Q: What does r²SCAN give for tetragonal ordered Ba$_{0.5}$Ca$_{0.5}$TiO$_3$ (I4mm)?
A: The volume per atom is 12.5 Å³/atom.

Task: estimate the r²SCAN result for tetragonal ZnCaGeO$_4$ (I$\bar{4}$) (remark: without LO-TO splitting).
Answer: maximum zone-center phonon frequency (no LO-TO splitting) 759 1/cm

Task: estimate the rev-vdW-DF2 result for rhombohedral BiKTe$_2$ (R$\bar{3}$m).
Answer: D$_{calc}$ 5.69 g/cm3 and formation energy with respect to competing phases -58 meV per atom

Task: estimate the HSE06 result for triclinic NbRbBrCl$_5$ (P1).
Answer: theoretical smallest direct band-gap energy E$_g$,dir 2.97 eV

Q: What does HSE06 give for monoclinic Ti$_4$OS$_7$ (P2$_1$/m)?
A: The theoretical smallest direct band-gap energy E$_g$,dir is 0.73 eV.

Q: What does HSE06 give for tetragonal LuAgTe$_2$ (P$\bar{4}$2$_1$m)?
A: The theoretical smallest direct band-gap energy E$_g$,dir is 1.46 eV.

Task: estimate the PBEsol, at 300 K with vibrations result for cubic Pb$_3$Ac$_4$ (I$\bar{4}$3d).
Answer: PBEsol volume at room temperature including vibrational effects 37.75 Å³/atom

Q: What does PBEsol give for CdTl3Bi (I4mm)?
A: The average linear CTE at room temperature from full quasi-harmonic PBEsol calculations is 37.3 ppm/K, the PBEsol percentage of the other modes' thermal expansion cancelled at room temperature by phonons that stiffen on expansion is 0.0 % and the (∂T/∂P)_S at room temperature from PBEsol is 16.8 K/GPa.

Task: estimate the r²SCAN result for orthorhombic Mo$_4$WAs$_2$Se$_8$ (Imm2).
Answer: D$_{calc}$ 6.24 g/cm3, formation energy with respect to competing phases 58 meV per atom and cohesive energy E$_c$ 4.33 eV/atom

Task: estimate the HSE06 result for monoclinic Sn$_2$ZnSrO$_6$ (C2/m).
Answer: theoretical energy band gap 4.17 eV

Task: estimate the r²SCAN, of the electrons alone, at long wavelengths result for tetragonal GaLiKCsF$_6$ (P4/nmm).
Answer: index of refraction 1.477 and optical anisotropy Δn 0.004

Task: estimate the rev-vdW-DF2 result for Lu2OBrCl5 (Cm).
Answer: volume per atom 26.8 Å³/atom

Task: estimate the HSE06 result for rhombohedral In$_2$PbSe$_4$ (R$\bar{3}$m).
Answer: theoretical energy band gap 0.65 eV

Q: What does HSE06 give for tetragonal bismuth oxide bromide (P4/nmm)?
A: The theoretical energy band gap is 3.14 eV.
As measured, it has a band gap of 2.77 eV.

Task: estimate the optB86b-vdW result for tetragonal lithium indium oxide (I4$_1$/amd).
Answer: theoretical energy band gap 1.96 eV
In experiments on it, the band gap is 4.0 eV (tetragonal, powder, UV-vis diffuse reflectance).

Task: estimate the r²SCAN result for BaMgGa (Pnma).
Answer: D$_{calc}$ 4.30 g/cm3, formation energy with respect to competing phases 47 meV per atom, cohesive energy E$_c$ 2.52 eV/atom and D(E$_F$) 0.86 per eV per atom